Crystal & Space group & Case & Method & Remark & Result & measured \\
\hline
intermetallic TiCo & #221 & biaxially strained by -3% in the (001) plane & DFT-LDA & not the ground state; doubtful & total magnetic moment per atom 0.00 Bohr magnetons per atom & - \\
alpha-CuGaO2 & - & - & DFT (PBEsol) & - & V/N 10.9 Å3/atom & volume 11.32 Å³/atom (diffraction) \\